Computed values

When Cs2Se (P4/mmm) is calculated with rev-vdW-DF2, the formation energy is -1.05 eV/atom.
We ran r2SCAN on Tl2SbF5 (Cmcm) and found that its formation energy is -2.25 eV/atom.
Measurements on MnO (Fm-3m) find a formation enthalpy of -385.2 kJ/mol (powder, tabulated thermochemical value). We ran r²SCAN+U on MnO (P42/mnm) and found that its formation energy is -1.93 eV/atom.
When YZr2Si2 (I4/mmm) is calculated with r2SCAN, the formation energy is -0.70 eV/atom.
Experiment gives Rb2S (Fm-3m) a formation enthalpy of -83.2 kcal/mol (298 K). We ran r2SCAN on cubic Rb2S and found that its formation energy is -1.21 eV/atom.
We ran r2SCAN on Li2TiSiO5 (P4/nmm) and found that its formation energy is -2.95 eV/atom.
When HfGeTe4 (Cmc21) is calculated with PBE, the formation energy is -0.46 eV/atom.
When NaMn2F5 (Cmcm) is calculated with r²SCAN+U, the formation energy is -2.93 eV/atom.